DFT results

Calculations on a substitutional indium impurity at the palladium site in TaPd in P4/nmm (1 in 16) with DFT (r2SCAN) yield an energy of substitution of 1.3 eV.

Calculations on the (110) surface of YSc2In2N5 in I4/mmm (4.6 Å film) with vdW-DF3-opt2 (remark: doubtful: it includes the strain energy of another functional's geometry) yield a surface energy per unit area of 1.1 J/m².

With HSE06+D3, we obtain for a sheet of TiSnPt2Se8 in Cm (2 layers) a CBM depth below vacuum of 4.7 eV.

With hybrid DFT (HSE06), we obtain for NaLi3Cu2As2 in Pm a calculated band gap of 0.7 eV.

With DFT (r2SCAN), we obtain for Rb2Na2Pb4Sb3As in Cm a bulk modulus B_0 of 22 GPa.

Calculations on BiSb5Se4S2Te3 in P1 with HSE06+D3 yield a CBM effective mass of 0.15 mₑ.

With rVV10, we obtain for MgCd2SnO4 in Amm2 (remark: doubtful: a label or description may not fit the structure that was computed) a calculated max. energy gap near E_F of 0.891 eV.

With r²SCAN+rVV10, we obtain for ScCo2 in P63/mmc (remark: doubtful: it includes the strain energy of another functional's geometry) a formation energy of -0.3 eV/atom. As measured, ScCo2 (Fd-3m) has a formation enthalpy of -97.49 kJ/mol (powder, direct synthesis calorimetry).